Computed values

formula, space group, case, experiment, theory, remark, highest zone-center phonon [cm⁻¹]
rutile SnO2, -, uniaxial [100] strain of +1.2%, "unstrained SnO2 (rutile, P42/mnm): highest zone-centre phonon = 776 cm⁻¹ (B2g Raman)", r²SCAN, without LO-TO splitting, 759
CoPtSi4, P4/mmm, -, -, PBEsol, without LO-TO splitting, 415
Ni2RhSc, P4/mmm, keeping the ScRhPt2 lattice, -, r²SCAN, without LO-TO splitting, 203
Pd4Ba4Te3Se, Imm2, (010) in-plane biaxial strain of +3%, -, r²SCAN, without LO-TO splitting, 132
InCdAgSe3, Cm, -, -, PBEsol, without LO-TO splitting, 217
orthorhombic MgSiN2, Pna21, +0.8% biaxial strain in the (001) plane, "unstrained MgSiN2 (wurtzite-derived orthorhombic, Pna21): highest zone-centre phonon = 1026 cm⁻¹ (powder, Raman)", r²SCAN, without LO-TO splitting, 963
Ag4CuAu3As4, I-42m, -, -, r²SCAN, without LO-TO splitting, 194
BeSnPAs, I212121, -, -, r²SCAN, without LO-TO splitting, 541
GaBAsSb, Pmm2, -, -, PET-OMAD-S (machine-learned potential), without LO-TO splitting, 560
La4O4TeS, Cmmm, -, -, r²SCAN+D4, without LO-TO splitting, 542
Al2Zn2Se3Te2, P-3m1, -, -, vdW-DF3-opt2, without LO-TO splitting, 446
TaZrBa2O6, Fm-3m, -, -, SevenNet-0 (machine-learned potential), without LO-TO splitting, 637
In2Ga2PSb3, Cm, at 3 GPa, -, SevenNet-l3i5 (machine-learned potential), without LO-TO splitting, 346
KSeO2Br, P21/m, -, -, PBEsol, without LO-TO splitting, 874
Ga2Al2As3Sb, C2, -3% biaxial strain in the (001) plane, -, PBEsol, without LO-TO splitting, 369
PbSr2O4, P21/m, -, -, HSE06, without LO-TO splitting, 664
Al3B2P3As2, R3m, (0001) in-plane biaxial strain of -0.75%, -, r²SCAN, without LO-TO splitting, 743
Nb2Li2Se3S, P3m1, -, -, MACE-MPA-0 (machine-learned potential), without LO-TO splitting, 319
CBrN, Pmmn, -, "highest zone-centre phonon = 2190 cm⁻¹ (polycrystal, 78 K, Raman)", HSE06+D3, without LO-TO splitting, 2332
NbScSrBaO6, Cm, -, -, PBEsol, without LO-TO splitting, 798
MgGeBi2, I-42d, -, -, MACE-MPA-0 (machine-learned potential), without LO-TO splitting, 221
Al4In3Sb7, R3m, -, -, PET-OMAD-S (machine-learned potential), without LO-TO splitting, 314
Co3Al2, R-3m, -, -, r²SCAN, without LO-TO splitting, 388
ZrCu2Na2Se4, C2/m, -, -, r²SCAN, without LO-TO splitting, 227
LuHg2AgSe2S2, Cm, -, -, PET-MAD-S 1.6 (machine-learned potential), without LO-TO splitting, 297
Ti2AlC, R-3m, "-1.5% biaxial strain in the (11-20) plane, other dimensions held", -, PBEsol, without LO-TO splitting, 691
MgCu2SiS3Te, Cm, -, -, PBEsol, without LO-TO splitting, 480
ThLiNSe, R-3m, -, -, r²SCAN, without LO-TO splitting, 567
BaIr2Sb2, I4/mmm, -, -, PET-OMat-S (machine-learned potential), without LO-TO splitting, 198
Bi4LuYLi6, C2/m, -, -, PET-OMAD-S (machine-learned potential), without LO-TO splitting, 375
Sb3Ga2PAs4, Imm2, -, -, r²SCAN, without LO-TO splitting, 323
Fe2LaGe2, I4/mmm, -, -, LDA, without LO-TO splitting, 327